Simulation summary

At the BLYP level, A15 Ti3Ir (space group Pm-3n) shows a Ti spin moment of 0.00 μB.
According to optB86b-vdW, Cs2W3O9(TeO3) (space group P63) has an effective isotropic shear modulus μ of 32.7 GPa, an effective isotropic Young modulus Y of 82.7 GPa, a Poisson's ratio (polycrystalline average) of 0.266, a c11 of 161 GPa, a c12 of 61.1 GPa and a c13 of 31.3 GPa.
According to r2SCAN, NdVO4 (space group I41/amd) has a cell volume per atom of 15 A^3/atom. When it is measured, the volume is 14.39 Å³/atom (diffraction).
According to r2SCAN0, B1 RbI (remark: without LO-TO splitting) has a highest-frequency Γ mode without LO–TO splitting of 75 cm^-1. When RbI (Fm-3m) is measured, the highest zone-centre phonon is 76 cm⁻¹ (film, far-infrared transmission).
According to r2SCAN+rVV10 with independent particles and HSE06's gap, where absorption reaches 1 per μm, Pb7Bi4Se13 (space group C2/m) (after r2SCAN+rVV10 structural relaxation) has a calculated Eg,opt of 1.38 eV. In the lab, it shows a band gap of 0.29 eV (monoclinic).
At the BEEF-vdW level, ZnTe (space group F-43m) shows a cell volume per atom of 30 A^3/atom. In the lab, it shows a volume of 28.22 Å³/atom (diffraction).
At the B3LYP level, Sn4As3 (space group R-3m) (remark: without LO-TO splitting) shows a highest-frequency Γ mode without LO–TO splitting of 175 cm^-1. As measured, Sn4As3 (R3m) has a highest zone-centre phonon of 178 cm⁻¹ (single crystal, polarized Raman).
According to HSEsol, spinel ZnCr2O4 has a static εr of 9.
According to rev-vdW-DF2, CsSnI3 (space group Pnma) (remark: it relaxed far from the starting structure) has an a of 8.926 angstrom, a lattice parameter b of 12.372 angstrom and a cell length c of 8.291 angstrom. As measured, it has a = 10.35, b = 4.763, c = 17.684 Å (300 K, X-ray diffraction, on the paper's own axes).
According to revPBE+D3, HoCoO3 (space group Pnma) has an a of 5.470 angstrom, a lattice parameter b of 7.338 angstrom and a cell length c of 5.088 angstrom. Experiment gives it a = 5.416, b = 7.375, c = 5.144 Å (diffraction, on the paper's own axes).
According to HSEsol, rock-salt NaF has a θ_Debye of 496 K. As measured, NaF (Fm-3m) has a Debye temperature of 492 K (NaCl structure, from elastic constants, near 0 K).
At the PBE+U level, cubic NiO shows a cell volume per atom of 10 A^3/atom. When it is measured, the volume is 9.08 Å³/atom (diffraction).
At the PBEsol level, C14 TiMn2 shows an a of 4.673 angstrom and a cell length c of 7.726 angstrom. As measured, TiMn2 (P63/mmc) has a = 4.833, c = 7.938 Å (diffraction).
At the LDA level, AuGa2 (space group Fm-3m) shows a formation enthalpy of -0.3 eV atom⁻¹.
According to B3LYP, Cs4Ge(P2Se6)2 (space group Pca21) (remark: it relaxed far from the starting structure) has an a of 15.778 angstrom, a lattice parameter b of 8.192 angstrom and a cell length c of 25.900 angstrom. As measured, it has a = 14.327, b = 7.62, c = 24.63 Å (293 K, diffraction, on the paper's own axes).
At the r2SCAN level, Bi2MnTe4 (space group R-3m) shows an a of 4.338 angstrom and a cell length c of 42.774 angstrom. In the lab, it shows a = 4.309, c = 40.679 Å (10 K, neutron powder diffraction).
At the rev-vdW-DF2 level, calcite-type GaBO3 shows a formation enthalpy of -2.3 eV atom⁻¹.
At the revPBE level, Ta2AlC MAX phase shows an effective isotropic shear modulus μ of 121 GPa, an effective isotropic Young modulus Y of 299 GPa, a Poisson's ratio (polycrystalline average) of 0.237, a c11 of 333 GPa, a c12 of 113 GPa and a c13 of 124 GPa. Experimentally, it has a shear modulus of 121 GPa (polycrystal, experiment), a Young's modulus of 292 GPa (polycrystal, experiment) and a Poisson's ratio of 0.2 (211 MAX phase).
According to BEEF-vdW, H3PO4 (space group P21/c) has a formation enthalpy of -1.5 eV atom⁻¹. Measurements on it find a formation enthalpy of -1279 kJ/mol (single crystal, 298.15 K, relative to white phosphorus).
According to BEEF-vdW, SmAlO3 perovskite has a bulk modulus B0 of 178 GPa. Experimentally, it has a bulk modulus of 198 GPa (orthorhombic perovskite, Brillouin scattering).
At the PBEsol level, AlB2-type HfB2 shows a formation enthalpy of -1.1 eV atom⁻¹. In experiments on it, the formation enthalpy is -336.6 kJ/mol (hexagonal, 298 K).
At the r2SCAN level, antimonselite (Sb2Se3) shows an a of 12.463 angstrom, a lattice parameter b of 3.999 angstrom and a cell length c of 11.769 angstrom. When it is measured, a = 11.781, b = 3.977, c = 11.631 Å (powder X-ray diffraction, on the paper's own axes).
According to PBE, UAs2 (space group P4/nmm) has a cell volume per atom of 21 A^3/atom. In the lab, it shows a volume of 21.15 Å³/atom (diffraction).
According to r2SCAN0, α-Cs3Sb2Cl9 (space group P321) has a calculated minimum direct band gap of 3.98 eV. Measurements on Cs3Sb2Cl9 (orthorhombic beta phase, Pnma) find an optical gap of 2.98 eV (UV-vis diffuse reflectance).
According to RPBE, buetschliite (K2Ca(CO3)2) has a formation enthalpy of -1.9 eV atom⁻¹.
According to MS2, hexagonal close-packed Re has a cell volume per atom of 14 A^3/atom. In experiments on Re (P63/mmc), the volume is 14.71 Å³/atom (diffraction).
According to RPBE, Be2SiO4 (space group R-3) has a c33 of 352 GPa, a c44 of 84.3 GPa and a c66 of 87.9 GPa. In the lab, it shows a C33 of 391 GPa and a C44 of 91.4 GPa.
At the RPBE level, calcium ferrite-type SrIn2O4 shows a formation enthalpy of -1.8 eV atom⁻¹.
According to optB86b-vdW, Na5Al3F14 (space group P4/mnc) has an a of 7.015 angstrom and a cell length c of 10.455 angstrom. As measured, it has a = 7.014, c = 10.402 Å (diffraction).
According to r2SCAN0, Pb2NbO2(SeO3)2Cl (space group P21) has a calculated band gap of 4.7 eV. In experiments on Pb2NbO2(SeO3)2Cl (monoclinic), the band gap is 3.67 eV.
At the G₀W₀@r2SCAN level, demicheleite-(Br) (BiSBr) (after r2SCAN+rVV10 structural relaxation) shows a calculated minimum direct band gap of 3.07 eV. When BiSBr (Pnma) is measured, the smallest direct gap is 2.25 eV (nanostructure, optical absorption).
According to OFR2, wurtzite-derived ZnSiN2 has a calculated band gap of 3.4 eV.